Crystal & Symmetry & Case & Theory & Remark & Atomic volume [Å³ per atom] & measured \\
\hline
Re3Ge & Pm-3n & - & r2SCAN & - & 15 & - \\
sigma-phase Ta2Al & - & under biaxial strain of +2.4% in the (001) plane & EAM (force field) & - & 19 & - \\
GaAl3P3As & P3m1 & - & r²SCAN+D3(BJ) & - & 21 & - \\
Ti5In3 & Cmmm, orthorhombic & - & PBEsol & - & 18 & - \\
Ti2NiAl3 & R-3m, rhombohedral & - & r2SCAN & - & 15 & - \\
FeCoSi & P63/mmc, hexagonal & - & r2SCAN & doubtful & 11 & - \\
Ni2In-type SrF2 & - & - & PBEsol & - & 14 & SrF2 (Fm-3m): volume 16.26 Å³/atom (diffraction) \\
ordered Sn0.5Si0.5As & I-42d, tetragonal & - & LDA & - & 23 & - \\
USb & Fm-3m, cubic & - & MS0 & - & 28 & volume 29.66 Å³/atom (diffraction) \\
SrZrSe3 & Pnma, orthorhombic & -0.5% axial strain in the [001] direction & PBEsol & - & 25 & - \\
Ta5VPt2 & P-4m2 & - & PBEsol & - & 16 & - \\
Cu2ZnSiSe4 & Pmn21 & -1% biaxial strain in the (010) plane & PBEsol & - & 21 & - \\
K6AsBi & P-6m2 & -1% biaxial strain in the (10-10) plane & SCAN+rVV10 & - & 40 & - \\
CaAl2O4 & P21/m, monoclinic & - & rigid-ion Morse (force field) & - & 10 & CaAl2O4 (P21/c): volume 12.73 Å³/atom (diffraction) \\
SrCa2Cr3Ni3P6 & F222, orthorhombic & - & r2SCAN & - & 16 & - \\
rhombohedral LaGaO3 & R-3c, rhombohedral & at 1.5 GPa & SevenNet-l3i5+D3(BJ) (machine-learned potential) & - & 12 & LaGaO3 (R-3c) at ambient pressure: volume 11.91 Å³/atom (diffraction) \\
Au3AgIn3Sn2 & C2221, orthorhombic & - & PBEsol & - & 23 & - \\
Ti2Cu2GeSiSb2 & P-4m2, tetragonal & - & r²SCAN-L & - & 17 & - \\
Sr2Cu2O5 & Pbam, orthorhombic & - & r²SCAN+D3(BJ) & - & 12 & - \\
Mo3S3Se2Te & P3m1, trigonal & - & GFN1-xTB (tight binding) & doubtful: it relaxed to a cell whose proportions differ from the given one's by over 8% & 19 & - \\
TiNbSe2Te2 & C2/m, monoclinic & - & rev-vdW-DF2 & - & 25 & - \\
Mn3Co3Ni4 & P3m1 & - & MACE-MPA-0 (machine-learned potential) & - & 11 & - \\
YLuAu6 & Pmm2, orthorhombic & -0.75% axial strain in the [001] direction & PET-OMat-S (machine-learned potential) & - & 20 & - \\
ScPtCuAl & F-43m, cubic & - & PBEsol & - & 15 & - \\
LaCrC2 & Amm2, orthorhombic & at 2 GPa & PET-OMat-S (machine-learned potential) & - & 14 & - \\
3C-SiC & F-43m, cubic & under biaxial strain of +1% in the (111) plane & PET-OMAD-S (machine-learned potential) & - & 11 & unstrained SiC (F-43m): volume 10.35 Å³/atom (diffraction) \\
Co3Si & P63/mmc, hexagonal & +3% axial strain in the [0001] direction & r2SCAN & - & 10 & - \\
zinc-blende AlSb & - & - & SCAN & - & 29 & volume 28.86 Å³/atom (diffraction) \\
Ta4Nb2C3 & P3m1, trigonal & - & r²SCAN+rVV10 & - & 14 & - \\
CsCd4Bi3 & P4/mmm, tetragonal & - & r2SCAN & doubtful & 34 & - \\
MnGe2 & P4/mmm, tetragonal & ferromagnetic (001) planes stacked antiferromagnetically & PBEsol & - & 14 & - \\
Mn2Fe3Co2 & Cm, monoclinic & - & PBEsol & - & 11 & - \\